DFT results

crystal  space group  system  theory  remark  result  lab value
Ga2TeSe  P-3m1  -  r²SCAN+rVV10  without LO-TO splitting  highest Γ-point phonon frequency 297 cm⁻¹  -
PtNi3Ge2Si2  Pm, #6  -  r²SCAN  -  density of states within about 0.4 eV of the Fermi energy 0.291 states/eV per atom  -
ZnSiO3  Imm2, #44  -  GGA-PBEsol  -  mean atomic volume 8.8 Å3/atom  ZnSiO3 (C2/c): volume = 11.05 Å³/atom (diffraction)
Pt7Ni intermetallic  P2/m, #10  +2% equibiaxial strain in (001), other strain components zero  MACE-MPA-0 (machine-learned potential)  -  energy relative to the unstrained structure 19.08 meV/atom; mean biaxial stress (tension positive) 9.451 GPa  -
β-Si3N4  P63/m  -1% uniaxial strain along [0001]  GGA-PBEsol  -  computed band gap 4.36 eV  unstrained Si3N4 (amorphous): band gap = 5.0 eV (298 K)
alpha-V2O5  -  +1% equibiaxial strain in (100), other strain components zero  GGA-PBE  -  average electron effective mass 3.11 mₑ  -
LaNi2Sn2 intermetallic  I4/mmm, #139  -  GGA-PBEsol  -  density of states within about 0.2 eV of the Fermi energy 0.758 states/eV per atom  -
potassium platinum carbide (K2PtC2)  P-3m1, #164  [11-20]–[1-100] shear strain: +5.4%  SCAN  doubtful  average electron effective mass 0.22 mₑ  -
cobalt platinum germanide (CoPt3Ge4)  Pm, #6  -  GGA-PBE  -  shortest center-to-vertex distance in the Pt coordination polyhedron 2.423 Å; longest Pt–X distance (X = first-shell neighbor) 3.021 Å  -
In3GaAl2N6  P3m1  -  HSE06@PBE  -  computed band gap 1.64 eV  -
cubic PbHfO3  Pm-3m  at 4 GPa, started as Pm-3m  GGA-PBEsol  -  lattice parameter a 4.078 Å; ρ_calc 10.62 g/cm^3; mean NN distance 2.208 Å; minimum pair distance r_min around Pb sites 2.884 Å  -
yttrium chromium boride (Y3Cr13B2)  P6/mmm, #191  -  GGA-PBE  -  largest local magnetic moment (spin contribution) 0.000 μB  -
AgNiCu2 intermetallic  R-3m, #166  -  MACE-MPA-0 (machine-learned potential)  without LO-TO splitting  highest Γ-point phonon frequency 248 cm⁻¹  -
lithium strontium titanium hydride (LiSrTiH6)  F-43m, #216  -  PET-OMat-S (machine-learned potential)  -  bulk elastic modulus 36 GPa  -
tungsten molybdenum telluride (WMo3Te8)  Imm2, #44  uniaxial strain ∥ [001]: -0.75%  rVV10  -  mean atomic volume 26.5 Å3/atom  -
molybdenum aluminum carbide (Mo4AlC3)  P63/mmc, #194  uniaxial strain ∥ [11-20]: -3%  PET-OMAD-S (machine-learned potential)  -  energy relative to the unstrained structure 7.010 meV/atom; longitudinal stress in uniaxial tension (+) or compression (−) -6.077 GPa  -